DFT (r2SCAN) gives zinc blende Sn0.5Ge0.5 a density of states within about 0.2 eV of the Fermi level of 0.015 states/eV per atom and an energy relative to the P3m1 structure of -64.66 meV/atom. DFT-PBEsol gives a sheet of CuO (+1.2% uniaxial strain in its plane, at right angles to a shortest lattice vector) a mean distance to the nearest neighbour of 1.922 Å, a height between the outermost atoms of 0.494 Å, a shortest distance from Cu to its first shell of neighbours of 1.922 Å, a longest distance from Cu to its first shell of neighbours of 1.949 Å and a transverse strain in the plane of -0.694 %. Experimentally, AlSb (F-43m) has a smallest direct gap of 2.4 eV (zincblende). GW (G0W0@LDA) gives aluminum antimonide a calculated smallest direct gap of 2.200 eV. DFT-PBE predicts that Be15Zr6Co8 (space group Fm-3m) has a formation energy of -0.32 eV per atom. In experiments on Si3N4 (P63/m) at ambient pressure, the highest zone-centre phonon is 1047 cm⁻¹ (Raman). DFT-PBE predicts that willemite-II silicon nitride (space group #220) (P = 15 GPa) (remark: without LO-TO splitting) has a highest zone-center phonon of 970 cm⁻¹. PBE+D3 gives Pb2Si2CGe3 (space group #6) a density of states within about 0.2 eV of the Fermi level of 0.139 states/eV per atom. DFT (r2SCAN) predicts that Cu2Ti3TeP6O24 (space group #146) (-1.5% biaxial strain parallel to (0001)) has a lattice constant a of 8.533 Å, a lattice constant c of 21.48 Å, a density of 3.561 g/cm³, a mean distance to the nearest neighbour of 1.618 Å, a shortest distance from Cu to its first shell of neighbours of 2.226 Å and a longest distance from Cu to its first shell of neighbours of 2.411 Å. WC predicts that Li2Y (space group #227) has a density of states within about 0.2 eV of the Fermi level of 0.858 states/eV per atom.